Q: What does PET-MAD-S 1.6 (machine-learned potential) give for hexagonal TaAs (space group P-62m)?
A: The isotropic shear modulus μ (Hill approximation) is 31.85 GPa, the VRH Young's modulus is 88.05 GPa, the c11 is 142.2 GPa, the c12 is 121.2 GPa, the c13 is 101.0 GPa and the c33 is 196.0 GPa.

Q: What does PBEsol give for O3-type NaCrS2 (space group R-3m) (-2% biaxial strain parallel to (0001)) (remark: without LO-TO splitting)?
A: The highest phonon wavenumber at q = 0 (without LO–TO splitting) is 331 cm^-1.

Q: What does PBEsol give for orthorhombic NbTi (space group Cmmm) (constrained to the NbMn lattice)?
A: The mean density of states in a window of roughly ±0.2 eV centred on EF is 1.299 states/eV per atom and the average Fermi velocity is 4.430 10⁵ m/s.

Q: What does PBEsol give for rhombohedral BiFeO3 (space group R3m) (under 16 GPa pressure)?
A: The lattice parameter a is 5.262 Å, the cell parameter along the c axis is 6.551 Å, the calculated density is 9.920 g/cm^3, the nearest-neighbor distance averaged over all atoms is 1.952 Å, the minimum first-shell distance around O is 1.858 Å and the d_max from O to its first coordination shell is 1.889 Å.
In the lab, BiFeO3 (R3c) at ambient pressure shows a density of 8.4 g/cm³.

Q: What does PET-OMat-S (machine-learned potential) give for Pt2Sn3 (space group P63/mmc)?
A: The compression modulus is 103 GPa.

Task: estimate the PBE+D4 result for monoclinic Mg3CdZn4O8 (space group Pm) (+2% [001] uniaxial strain, lateral dimensions fixed).
Answer: average electron effective mass 0.20 m_e

Q: What does PET-OMat-S (machine-learned potential) give for tetragonal Tl2Ge2Cl3Br3 (space group P-4m2) (under 1.5 GPa pressure)?
A: The average volume per atom is 30.1 Å3/atom.

Q: What does HSE06 give for a sheet of MoS2 (+3% biaxial strain in its plane)?
A: The valence band maximum below the vacuum level is 6.25 eV.

Q: What does PBE0@PBE give for cubic NaLiSe (space group F-43m) (-0.75% biaxial strain parallel to (001))?
A: The calculated E_gap is 4.07 eV.

Task: estimate the PBEsol+D3(BJ) result for tetragonal CdHgS2 (space group P-4m2).
Answer: average volume per atom 24.4 Å3/atom

Task: estimate the SevenNet-0 (machine-learned potential) result for tetragonal Fe2PtCo (space group I4/mmm).
Answer: compression modulus 171 GPa

Task: estimate the PBE result for hexagonal LiCo6B4 (space group P-6m2).
Answer: calculated density 7.061 g/cm^3, nearest-neighbor distance averaged over all atoms 2.094 Å, lattice parameter a 6.522 Å, cell parameter along the c axis 2.577 Å and first-shell ⟨d⟩ at the B site 2.108 Å

Task: estimate the PET-OMat-S (machine-learned potential) result for Li6NBr3 (space group Fm-3m).
Answer: average volume per atom 18.2 Å3/atom
Measurements on it find a volume of 17.59 Å³/atom (diffraction).

Q: What does PBE give for 4H-ZnS (+3% biaxial strain parallel to (0001))?
A: The hole conductivity effective mass (directional harmonic mean) is 0.393 m_e, the strain-induced change in total energy is 14.93 meV/atom and the average in-plane stress (tensile positive) is 3.923 GPa.
In experiments on unstrained ZnS (phase not stated), the hole mass is 0.59 m_e.

Q: What does PBEsol give for C14 TiMn2 (+1% biaxial strain parallel to (0001))?
A: The lattice parameter a is 4.719 Å, the cell parameter along the c axis is 7.647 Å, the calculated density is 7.105 g/cm^3, the nearest-neighbor distance averaged over all atoms is 2.446 Å, the minimum first-shell distance around Ti is 2.729 Å and the d_max from Ti to its first coordination shell is 2.887 Å.
In the lab, unstrained TiMn2 (hP12, P63/mmc) shows a = 4.82 Å.

Task: estimate the PBEsol result for tetragonal MoReS6 (space group P4/m).
Answer: lattice parameter a 5.953 Å, cell parameter along the c axis 4.565 Å, calculated density 4.871 g/cm^3, nearest-neighbor distance averaged over all atoms 2.198 Å, minimum first-shell distance around Mo 2.283 Å and d_max from Mo to its first coordination shell 2.351 Å

Task: estimate the MACE-MPA-0 (machine-learned potential) result for monoclinic Li2MnO3 (+0.75% [100] uniaxial strain) (remark: not the ground state).
Answer: average volume per atom 8.7 Å3/atom
Measurements on unstrained Li2MnO3 (C2/m) find a volume of 8.24 Å³/atom (diffraction).

Task: estimate the AM05 result for hexagonal LaPbP (space group P-6m2).
Answer: mean density of states in a window of roughly ±0.2 eV centred on EF 0.505 states/eV per atom and average Fermi velocity 5.696 10⁵ m/s

Q: What does GFN1-xTB (tight binding) give for Pb4SSeTe2 (space group R3m) (+3% biaxial strain in the (0001) plane)?
A: The strain-induced change in total energy is 11.53 meV/atom and the average in-plane stress (tensile positive) is 2.318 GPa.

Q: What does r²SCAN give for orthorhombic AlTaO4 (space group Cmc2_1) (-1.5% biaxial strain parallel to (001)) (remark: doubtful)?
A: The hole conductivity effective mass (directional harmonic mean) is 1.374 m_e.

Q: What does r²SCAN give for Hf5ZrN6 (space group P-6m2) (-2% biaxial strain in the (0001) plane)?
A: The lattice strain perpendicular to the (0001) planes is 0.899 %.

Q: What does HSE06 give for a 2D slab of GaSe (under an in-plane biaxial strain of +4%)?
A: The valence band maximum below the vacuum level is 6.20 eV.

Task: estimate the PBEsol result for monoclinic TiIrSi2 (space group P2_1/m).
Answer: mean density of states in a window of roughly ±0.2 eV centred on EF 0.536 states/eV per atom

Task: estimate the PBE+U result for tetragonal CoNbF6 (space group P4_2/mcm).
Answer: ΔEf -2.84 eV/atom